Computed values

1. magnesium monosulfide (space group P6_3mc, #186), under biaxial strain of -2.25% in the (11-20) plane: r2SCAN+D3(BJ)-ATM theoretical band gap 4.20 eV
2. CuAlTi2O6 (space group R3, #146), under biaxial strain of -2.25% in the (0001) plane: PBEsol energy relative to the unstrained cell 13.72 meV/atom, mean in-plane stress, positive in tension -10.19 GPa
3. cubic tin(IV) oxide (space group Pa-3, #205): PET-OMat-S (machine-learned potential) bulk modulus 188 GPa; vs expt.: bulk modulus 246 GPa (powder, multi-anvil X-ray diffraction)
4. ordered Zr0.5Hf0.5O2 (space group P-4m2, #115), at 6 GPa: HSE06@PBE theoretical smallest direct gap 6.387 eV
5. thortveitite (scandium pyrosilicate): PBE lattice constant a 6.551 Å, lattice constant b 8.578 Å, lattice constant c 4.733 Å, density 3.306 g/cm³, mean distance to the nearest neighbour 1.723 Å, β of the conventional cell 102.9 °; vs expt.: a = 6.503, b = 8.498, c = 4.682 Å (structure refinement, on the paper's own axes), density 3.3 g/cm³ (thortveitite)
6. anatase hafnium(IV) oxide: RPBE theoretical smallest direct gap 4.722 eV; vs expt.: HfO2 (phase not stated): smallest direct gap 5.9 eV
7. B2 PdLi, under biaxial strain of -1% in the (001) plane: PBEsol density of states within about 0.2 eV of the Fermi level 0.347 states/eV per atom, mean Fermi velocity 7.467 10⁵ m/s, energy relative to the unstrained cell 0.633 meV/atom, mean in-plane stress, positive in tension -0.659 GPa
8. CoPt3Si8 (space group Pmmm, #47): MACE-MPA-0 (machine-learned potential) (remark: without LO-TO splitting) top optical phonon 343 cm-1
9. LiMnO2 (space group Fddd): PBEsol lattice constant a 7.887 Å, lattice constant b 7.949 Å, lattice constant c 9.193 Å, density 4.328 g/cm³, mean distance to the nearest neighbour 1.936 Å; vs expt.: LiMnO2 (orthorhombic, Pmmn): density 4.2 g/cm³
10. wurtzite cadmium monosulfide (space group P6_3mc, #186), ε_[11-20] = +2%, uniaxial: PET-MAD-S 1.6 (machine-learned potential) volume 25.5 Å³/atom; vs expt.: unstrained CdS (P63mc): volume 25.12 Å³/atom (diffraction)
11. Ta3VO10 (space group Amm2, #38), shear strain of +4.5% between the [001] and [100] directions: r2SCAN (remark: doubtful) hole mass (harmonic mean over directions) 4.092 m_e
12. ordered Hf0.75Zr0.25O2 (space group P-4m2, #115): PBE (remark: doubtful: it includes the strain energy of another functional's geometry) energy of formation -3.40 eV/atom
13. Ga6TeS2Se3 (space group P321, #150), under biaxial strain of -1.2% in the (0001) plane: PBE+D3(BJ) strain normal to the (0001) plane 0.745 %
14. TiMoAl2 (space group Pmmm, #47), at 3 GPa: SevenNet-l3i5 (machine-learned potential) volume 15.4 Å³/atom
15. Cs2AgBiSb2 (space group P-4m2, #115): PET-MAD-S 1.6 (machine-learned potential) elastic constant C44 6.22 GPa, Poisson's ratio (Hill average) 0.320, longitudinal speed of sound in a polycrystal 2.183 km/s, transverse speed of sound in a polycrystal 1.124 km/s, elastic Debye temperature 109.7 K
16. ordered InP0.25As0.75 (space group Amm2, #38): PET-MAD-S 1.6 (machine-learned potential) elastic Debye temperature 237.7 K